DFT results

[DFT (r2SCAN)] BaMnP2O8 (P-3m1): largest spin moment on one atom = 2.860 μB
[HSE06+D3(BJ)-ATM] VMoSe3S (P3m1): largest spin moment on one atom = 1.131 μB
[DFT (PBEsol)] MgNi2O3 (P-3m1), -3% (0001) biaxial strain, out-of-plane dimension fixed: largest spin moment on one atom = 1.555 μB, energy relative to the unstrained cell = 25.55 meV/atom, mean in-plane stress, positive in tension = -15.64 GPa
[DFT (PBE)] Fe2Co4CdSi (R-3m): largest spin moment on one atom = 2.856 μB
[PBE+U] Rb2K4Co2O5 (P4_2/mnm): largest spin moment on one atom = 2.510 μB
[DFT (r2SCAN)] Na2CoMnF7 (Imma): largest spin moment on one atom = 3.820 μB
[HSEsol] barium iron niobate (Ba2FeNbO6) (P4/mmm), pressure: 7.5 GPa: largest spin moment on one atom = 3.998 μB
[PBE0] rhodochrosite (MnCO3) (R-3c) (remark: not the ground state): largest spin moment on one atom = 4.623 μB [measured: ordered moment = 5 μB (calcite, for Mn)]
[PBE+U] TlMn7O12 (Im-3): largest spin moment on one atom = 4.000 μB
[DFT (PBEsol)] MnMg (Pm-3m) (remark: not the ground state): largest spin moment on one atom = 3.189 μB
[DFT (PBE)] BaMn2Bi2 (I4/mmm), under biaxial strain of +3.6% in the (100) plane: largest spin moment on one atom = 3.809 μB [measured: unstrained BaMn2Bi2 (ThCr2Si2-type, I4/mmm): ordered moment = 3.83 μB (single crystal, for Mn, 4 K, single-crystal neutron diffraction)]
[PBE+U] gadolinium oxyselenide (Gd2O2Se) (P-3m1), uniaxial strain ∥ [0001]: +0.75%: largest spin moment on one atom = 6.842 μB
[DFT (PBE)] LaTiO2Te (P4/mmm) (remark: doubtful): largest spin moment on one atom = 0.119 μB
[hybrid DFT (HSE06)] cobalt(II) bromide (CoBr2), isolated sheet, +3% equibiaxial in-plane strain: largest spin moment on one atom = 2.637 μB
[DFT (r2SCAN)] CaMnAsBi (I4/mmm), +4.5% (001) biaxial strain, out-of-plane dimension fixed: largest spin moment on one atom = 4.025 μB
[PBE+U] FeGaO2Cl2, isolated sheet: largest spin moment on one atom = 4.117 μB
[HSEsol] VSeTe, isolated sheet, lattice parameters set to MoSeTe values: largest spin moment on one atom = 1.310 μB
[PBE+U] Sr3Ru2CoO9 (P-1): largest spin moment on one atom = 2.760 μB
[WC+U] O3-type potassium chromite (remark: not the ground state): largest spin moment on one atom = 2.736 μB
[DFT (r2SCAN)] Sb2Fe2Ga2O9 (Pbam): largest spin moment on one atom = 4.140 μB
[LAK] CdMnTe2 (P3m1), pressure: 1.5 GPa: largest spin moment on one atom = 4.382 μB
[DFT (r2SCAN)] Ni4SnO8 (R-3m): largest spin moment on one atom = 1.680 μB
[DFT (r2SCAN)] Ca2Mn2SiO7 (P2_1): largest spin moment on one atom = 3.660 μB
[DFT (LDA)] sodium ferrate(V) (Na3FeO4) (Pmn2_1): largest spin moment on one atom = 1.920 μB